Computed values

Compound & Space group & System & measured & Functional & Remark & Result \\
\hline
AcZnAsO & P4/nmm, #129 & - & - & PET-MAD-S 1.6 (machine-learned potential) & - & atomic volume 20.2 Å^3/atom \\
lead(II) selenate & P2$_1$/c, #14 & - & volume = 14.95 Å³/atom (diffraction) & r2SCAN+rVV10 & - & atomic volume 14.8 Å^3/atom \\
PtNi$_6$Cu & P4/mmm, #123 & - & - & GGA-PBEsol & - & net magnetic moment μ 0.43 μB/atom \\
Pd$_4$Ag$_3$ & - & (101)-oriented slab, approximately 8 Å thick, {771} in cubic notation & - & optPBE-vdW & - & density of states within about 0.2 eV of the Fermi energy 0.905 states/eV per atom \\
ordered AlAs$_{0.125}$Sb$_{0.875}$ & P3m1, #156 & Cd$_{\mathrm{Al}}$ center (site 6 of 8), sublattice concentration 1/32 & - & HSE & - & calculated energy separation between the highest filled and lowest empty states 0.000 eV \\
NaSrBi & - & (10-10) film, about 7 Å thick (on the ordered crystal's own axes), with Ca for the outermost Sr & - & HSE & - & calculated electronic band gap 0.60 eV \\
La$_3$Rh$_2$CuIn$_3$ & P31m, #157 & La$_{\mathrm{In}}$ (q = 0) center, relative to the pure elements, supercell of 27 atoms & - & N12 & doubtful: it includes the strain energy of another functional's geometry & defect formation enthalpy ΔH$_f$ 0.75 eV \\
ZrRh3Zn2 & P-3m1 & (10-10) surface, 11.3 Å film & - & HSE03 & - & work function 3.91 eV \\
La$_3$Pt$_2$Si$_4$ & C2/m, #12 & V$_{\mathrm{La}}$ (q = 0) center (site 1 of 2), simulation box of 27 atoms & - & OFR2 & - & density of states within about 0.4 eV of the Fermi energy 0.580 states/eV per atom \\
Bi$_2$S$_2$Te & R3m, #160 & 2D slab, 2 layers thick & - & LDA & doubtful & EA 6.19 eV \\
Ga2SeS & R3m & sheet, 2 layers & - & LDA & - & orientationally averaged effective hole mass (harmonic average) 2.834 m_e \\
MgIn2SnAs4 & I-42m & Ga substituting for Mg, 1 in 4 & - & r2SCAN+SOC & doubtful: it includes the strain energy of another functional's geometry & substitutional energy 1.25 eV \\
Mg$_2$YBiO$_6$ & R3, #146 & V$_{\mathrm{Y}}$ (q = 0) center, simulation box of 40 atoms & - & LDA & - & M$_{tot}$ per cell 3 μB; maximum atom-resolved spin moment 0.703 μB \\
Ca6SeTe5 & C2/m & - & - & MACE-MPA-0 (machine-learned potential) & - & bulk modulus B 37 GPa \\
Pd2Au2Cu & C2/m & - & - & AM05 & doubtful: it includes the strain energy of another functional's geometry & formation energy per atom -0.09 eV per atom \\
Pd6Cu5Ge & - & (010) film, about 13 Å thick (on the ordered crystal's own axes) & - & r²SCAN & - & density of states within about 0.2 eV of the Fermi energy 0.299 states/eV per atom \\
LaAg4Al2 & - & (100) film, about 10 Å thick (on the ordered crystal's own axes), with Au for the outermost Ag & - & MS-B86bl & - & calculated electronic band gap 0.00 eV \\
Mg$_3$Cd$_3$Zn$_2$O$_8$ & Amm2, #38 & V$_{\mathrm{Mg}}$ (q = 0) center (site 2 of 3), simulation box of 32 atoms & - & GGA-PBEsol & doubtful & M$_{tot}$ per cell 0.368 μB; maximum atom-resolved spin moment 0.053 μB \\
Ta$_3$Pd & Pm-3n, #223 & Pd$_{\mathrm{Ta}}$ (q = 0) center, simulation box of 32 atoms & - & GGA-PBEsol & - & density of states within about 0.4 eV of the Fermi energy 0.903 states/eV per atom \\
CsVSSe2 & P-1 & (010) surface, 13.1 Å film & - & HSE12 & - & net magnetic moment μ 0.30 μB/atom \\
Hf$_2$ZrPdNiCuAl$_3$ & Pm, #6 & - & - & HSE & - & formation energy per atom -0.66 eV per atom \\
Pt2AgCuAl4 & Pmm2 & - & - & WC & - & density of states within about 0.4 eV of the Fermi energy 0.267 states/eV per atom \\
Hf$_4$TaN$_4$ & I4/m, #87 & (001) slab, 4.5 Å thick film & - & HSE & - & work function 2.84 eV \\
MnSbTe & P3m1, #156 & 2D slab, layer count 1 & - & LDA & - & calculated electronic band gap 0.00 eV \\
Y$_4$GaN$_3$ & P6$_3$/mmc, #194 & Ga$_{\mathrm{Y}}$ (q = 0) center (6-fold site), relative to the pure elements, supercell of 48 atoms & - & r2SCAN+D3(BJ) & - & defect formation enthalpy ΔH$_f$ 5.08 eV \\
InSiTe$_3$ & P-31m, #162 & - & - & HSE & - & calculated widest gap in the density of states around E$_F$ 0.968 eV; calculated energy separation between the highest filled and lowest empty states 0.968 eV \\
Nb$_2$CoSi$_2$ & C2/m, #12 & Pt$_{\mathrm{Co}}$ center, sublattice concentration 1/6 & - & r²SCAN & - & lattice constant a 9.763 angstrom; b-axis lattice constant 3.677 angstrom; c 9.121 angstrom; mean dopant-site bond length (CN = 4) 2.350 angstrom; atomic volume change ΔΩ/Ω$_0$ 1.661 % \\
HfZr$_2$S$_3$Se$_3$ & Cm, #8 & - & - & rev-vdW-DF2 & doubtful & electron band mass 0.53 m_e \\
rubidium iron molybdate & P-3, #147 & (10-10) slab, 14.8 Å thick film & - & AM05 & not the ground state; doubtful: it includes the strain energy of another functional's geometry & surface energy γ 1.53 J/m² \\
MgPtO3 & R3c & - & - & r²SCAN & - & atomic volume 10.5 Å^3/atom \\
Cd2HgTe3 & Cmc21 & (110) surface, 13.8 Å film & - & r²SCAN & - & surface energy γ 0.17 J/m² \\
A15 Nb$_3$Au & - & Ga$_{\mathrm{Au}}$ center, sublattice concentration 1/8 & - & GGA-PBEsol & - & density of states within about 0.4 eV of the Fermi energy 1.123 states/eV per atom \\